Compound; Symmetry; System; Method; Remark; Result; measured
Ba7YO8; Fm-3m, cubic; -; r2SCAN+rVV10; -; volume per atom 19.7 Å³ per atom; -
orthorhombic CaTiO3; Pnma, orthorhombic; -; G0W0 with the Bethe-Salpeter equation (from r2SCAN); -; "calculated optical energy gap from BSE on top of G0W0 3.89 eV; lowest direct exciton energy (G0W0+BSE) 3.89 eV; calculated E_b of the optical-gap exciton 0.35 eV"; band gap = 3.56 eV (perovskite)
BiIn3Se2; I4/mmm, tetragonal; -; r2SCAN+rVV10; -; formation energy per atom -0.39 eV per atom; -
CaAl2O4; P4122, tetragonal; -; PBEsol ΔSCF, scaled to measurement; -; estimated energy of the first Ce³⁺ 4f–5d absorption band 2.57 eV; -
MAX-phase Zr2InN(10-10); -; -; DFT (r2SCAN); -; r2SCAN-calculated fluorine adsorption energy ΔE_F -2.274 eV; -
Ti12SnSb3; Pmmm; (101) surface; DFT (r2SCAN); -; surface energy per unit area 1.61 J m⁻²; -
CuZn8Ta15N32(001); C2, monoclinic; -; DFT (r2SCAN); may be polar; surface energy per unit area 1.40 J m⁻²; -
ordered MgTe0.5Se0.5; R3m, rhombohedral; interstitial Na (Na_i); r2SCAN+rVV10; -; "lattice volume expansion due to a single sodium interstitial 15.0 Å3; difference in total cell magnetic moment (with minus without one interstitial Na atom) 0.00 μ_B"; -
LaTiO2N; I212121; -; hybrid DFT (HSE06); -; "n-type Fermi surface complexity factor N_v*K* from HSE06 1.8; minimum eigenvalue of the electron effective mass tensor at the HSE06 level 0.49 m0; m_e* (HSE06, heaviest direction) 3.76 m0; smallest HSE06-calculated vertical energy difference between the electron band and the next band near the CB edge 0.10 eV; assured n-type complexity factor calculated with the HSE06 hybrid functional 1.8; assured HSE06 electron DOS effective mass 1.10 m0"; -
Rh5InAl4; P4/mmm; -; DFT (r2SCAN); -; B_0 201 GPa; -
Hf7Ti16IrO48; P1, triclinic; -; DFT (r2SCAN); -; "calculated density 6.01 g/cm^3; energy relative to competing phases 50 meV per atom; atomization energy per atom 6.97 eV per atom"; -
CaPt3Ge; P4/nmm, tetragonal; interstitial H (H_i); DFT (r2SCAN); -; "E_b of one added H atom 0.05 eV; lattice volume expansion due to a single hydrogen interstitial 2.0 Å3; difference in total cell magnetic moment (with minus without one interstitial H atom) 0.00 μ_B"; -